{"compound": "LaCu₂", "space_group": "P6/mmm, hexagonal", "method": "PBE0", "a-axis lattice constant [Å]": 4.364, "cell length c [Å]": 3.854, "experimental value": "a = 4.346, c = 3.82 Å (300 K, powder X-ray diffraction)"}
{"compound": "hP12-WB2", "space_group": "P63/mmc", "method": "optB86b-vdW", "a-axis lattice constant [Å]": 3.012, "cell length c [Å]": 14.045, "experimental value": "a = 2.986, c = 13.887 Å (polycrystal, Guinier X-ray powder diffraction)"}